argyrodite Ag₈GeS₆ by HSE06 -> mean atomic volume 20.6 Å3/atom [lab value: volume 19.99 Å³/atom (diffraction)]
α-dysprosium by revPBE+D3 (remark: 4f moments left out) -> spin magnetic moment of Dy 0.00 μ_B [lab value: ordered moment 10 μB (hcp, for Dy, approximate)]
KBH4 (P42/nmc) by vdW-DF3-opt2 -> cell parameter a 4.623 Å, c-axis length 6.478 Å [lab value: a = 4.684, c = 6.571 Å (low-temperature tetragonal, below 197 K)]
spinel zinc ferrite (Fd-3m) by PBE+U (remark: the highest polar mode's) -> frequency of the q = 0 transverse optical mode 478 cm^-1
iridarsenite (IrAs2) (P21/c) by vdW-DF2 -> mean atomic volume 20.0 Å3/atom [lab value: volume 17.34 Å³/atom (diffraction)]
zincochromite (zinc chromite) by r2SCAN -> enthalpy of formation -2.29 eV atom⁻¹ [lab value: formation enthalpy -1539 kJ/mol (third-law analysis of published high-temperature equilibria)]
LaCuOS (lanthanum copper oxysulfide) (P4/nmm) by rev-vdW-DF2 -> theoretical band-gap energy 1.68 eV [lab value: optical gap 3.1 eV (reflectivity)]
HgCr₂Se₄ (mercury chromium selenide) (Fd-3m) by r2SCAN -> θ_D 240 K [lab value: Debye temperature 540 K (spinel, high temperature range)]